Calculations on yttrium indium oxide (YInO3) [R32] with SevenNet-0 (machine-learned potential) (remark: without LO-TO splitting) yield a highest optical phonon frequency at Γ of 558 cm-1. When YInO3 (P63cm) is measured, the highest zone-centre phonon is 611 cm⁻¹ (powder, 295 K, Raman).
Calculations on SiGe [R-3m] (uniaxial [11-20] strain of +2%) with GFN1-xTB (tight binding) (remark: doubtful: the gap is so narrow that the bands may be crossed or inverted) yield a theoretical energy gap of 0.09 eV. Experimentally, Si0.5Ge0.5 (alloy, amorphous) has an optical gap of 1.43 eV (film, hydrogenated a-Si,Ge:H, about 50 at.% Ge, magnetron sputtered, Tauc plot).
With PBEsol, we obtain for matlockite-type SrFCl (uniaxial [100] strain of +3%) an effective mass of electrons of 0.55 m_e.
With PBE0@PBE, we obtain for PbCl2-type barium fluoride a theoretical energy gap of 9.81 eV. Measurements on BaF2 (Fm-3m) find a band gap of 10.5 eV.
Calculations on In4PAs2Sb [P3m1] with MACE-MPA-0+D3(BJ) (machine-learned potential) yield a bulk modulus B of 56 GPa.
With PBE, we obtain for Ru4Ge3C [R3] (remark: without LO-TO splitting) a highest optical phonon frequency at Γ of 600 cm-1.
Calculations on GaAl3P2As2 [Pm] (uniaxial [001] strain of +0.8%) with PBEsol (remark: doubtful) yield a static dielectric constant ε_0 of 11.8.
With LDA, we obtain for a sheet of Nb2CS2 a density of states within about 0.2 eV of the Fermi energy of 0.268 states/eV per atom.
With MACE-MPA-0 (machine-learned potential), we obtain for Lu2GaScO6 [P4/mmm] (under 10 GPa pressure) a volume of 11.2 Å³/atom.
Calculations on L12 CoNi3 with LDA (remark: doubtful: it includes the strain energy of another functional's geometry) yield an energy relative to the R-3m phase of 19.70 meV atom⁻¹.
Calculations on ZrPtSe4 [P2/m] (uniaxial [100] strain of +3%, laterally clamped) with PBE0 yield a theoretical energy gap of 1.04 eV.
With MS2, we obtain for TaWS4 [P-6m2] a density of states within about 0.2 eV of the Fermi energy of 0.381 states/eV per atom.
With PET-OMat-S (machine-learned potential), we obtain for HfMoN2 [P-6] a bulk modulus B of 274 GPa.
Calculations on SiO2 [P6322] with PET-OMat-S (machine-learned potential) yield a volume of 16.2 Å³/atom. In the lab, SiO2 (P3221) shows a volume of 13.03 Å³/atom (diffraction).
Calculations on KAgBr2 [P-3m1] with r2SCAN yield a harmonic mean of the directional hole effective masses of 1.165 m_e.
With HSE03, we obtain for ScBN2 [P3m1] a theoretical direct band gap of 3.087 eV.
With SevenNet-l3i5 (machine-learned potential), we obtain for RuNi5Cu [P-6m2] a G_H of 61.70 GPa, a polycrystalline Young's modulus (Hill) of 166.8 GPa, an elastic tensor component C11 of 292.7 GPa, an elastic tensor component C12 of 167.1 GPa, an elastic tensor component C13 of 115.9 GPa and an elastic tensor component C33 of 307.8 GPa.
Calculations on Ni2Si2O7 [C2/m] with r2SCAN yield a net magnetic moment μ of 0.18 μB/atom.
Calculations on Mg2Al5 [I4/mmm] (uniaxial [110] strain of +2.4%, laterally clamped) with PBEsol yield a density of states within about 0.2 eV of the Fermi energy of 0.393 states/eV per atom, a strain energy per atom of 3.113 meV atom⁻¹ and an axial stress under uniaxial loading (tensile positive) of 2.630 GPa.
With PET-MAD-S 1.6 (machine-learned potential), we obtain for hexagonal lanthanum chloride a volume of 26.9 Å³/atom.
With SevenNet-0 (machine-learned potential), we obtain for LaRuSi [P4/nmm] ((001)-plane biaxial strain: -1.5%) (remark: without LO-TO splitting) a highest optical phonon frequency at Γ of 310 cm-1.
With SevenNet-0 (machine-learned potential), we obtain for LaFeAl2O6 [P4/mmm] (remark: not the ground state) a lowest zone-center optical phonon frequency (negative if imaginary) of -242.9 cm-1.
Calculations on Ru3Al [Immm] with PET-MAD-S 1.6 (machine-learned potential) yield a lowest zone-center optical phonon frequency (negative if imaginary) of 20.61 cm-1.
Calculations on BAlAsN [P3m1] with PBEsol (remark: without LO-TO splitting) yield a highest optical phonon frequency at Γ of 859 cm-1.